DFT results

## GaZn2Se3Br (space group P1, triclinic)
r2SCAN+rVV10 results
theoretical Eg^dir: 1.79 eV

## β-AgVO3 (space group Cm)
HSE results
theoretical Eg^dir: 2.79 eV

## Ba2CdO2Br2 (space group C2/m)
HSE results
theoretical Eg^dir: 4.92 eV

## γ-GaSe (space group R3m)
r2SCAN+D4 results
theoretical Eg^dir: 1.48 eV
measured: band gap = 2.1 eV (Photoluminescence)

## alpha-quartz GeO2 (space group P3121)
HSE results
theoretical Eg^dir: 5.53 eV
theoretical Eg (with SOC): 5.48 eV
measured: band gap = 6.6 eV (hexagonal, quartz type)

## double perovskite Cs2AgInF6 (space group Fm-3m)
HSE results
theoretical Eg^dir: 4.14 eV

## CuRbH2 (space group P4/mmm, tetragonal)
HSE results
theoretical Eg^dir: 2.99 eV

## Ag3K3As2 (space group R-3m, rhombohedral)
HSE results
theoretical Eg^dir: 1.64 eV

## ZrPbSi2O8 (space group C2/m, monoclinic)
HSE results
theoretical Eg^dir: 3.05 eV

## byströmite (magnesium antimonate)
HSE results
theoretical Eg^dir: 3.27 eV
measured: optical gap = 4.05 eV (the middle of three measurements from 3.86 to 4.3 eV, at an unstated temperature)

## cubic elpasolite cesium sodium yttrium fluoride
HSE results
theoretical Eg^dir: 9.30 eV

## TlSbF8 (space group P-1, triclinic)
HSE results
theoretical Eg^dir: 5.34 eV